{"formula": "AsF", "sg": "P21", "xc": "r2SCAN+rVV10", "volume per atom [Å³ per atom]": 19.1}
{"formula": "MnCrOF2", "sg": "Ibca, orthorhombic", "xc": "r2SCAN+U", "volume per atom [Å³ per atom]": 12.5}
{"formula": "Mo25Te8", "sg": "I4/m", "case": "no spin", "xc": "r2SCAN+rVV10", "volume per atom [Å³ per atom]": 19.6}
{"formula": "Li14Rh3Be2H11", "sg": "I4mm, tetragonal", "xc": "DFT-r2SCAN", "volume per atom [Å³ per atom]": 9.4}
{"formula": "Nb7O17", "sg": "P-4m2", "xc": "DFT-r2SCAN", "volume per atom [Å³ per atom]": 13.7}
{"formula": "AlSn3Sb3", "sg": "P-3m1, trigonal", "xc": "r2SCAN+rVV10", "volume per atom [Å³ per atom]": 30.1}
{"formula": "CuAuGe", "sg": "I-4m2, tetragonal", "xc": "DFT-r2SCAN", "volume per atom [Å³ per atom]": 17.4}
{"formula": "SrLa3SbSe4", "sg": "Pnma, orthorhombic", "xc": "DFT-r2SCAN", "volume per atom [Å³ per atom]": 30.8}
{"formula": "Ti3Ta2N4", "sg": "P-3m1, trigonal", "xc": "DFT-r2SCAN", "volume per atom [Å³ per atom]": 10.8}
{"formula": "Sr3YAs3", "sg": "R3c, rhombohedral", "case": "no spin", "xc": "DFT-r2SCAN", "volume per atom [Å³ per atom]": 28.5}
{"formula": "RhSb", "sg": "Pnma, orthorhombic", "xc": "DFT-r2SCAN", "volume per atom [Å³ per atom]": 18.6, "measured": "volume = 18.26 Å³/atom (diffraction)"}
{"formula": "Mn4Cu3Ga", "sg": "P4/mmm, tetragonal", "xc": "DFT-r2SCAN", "volume per atom [Å³ per atom]": 13.4}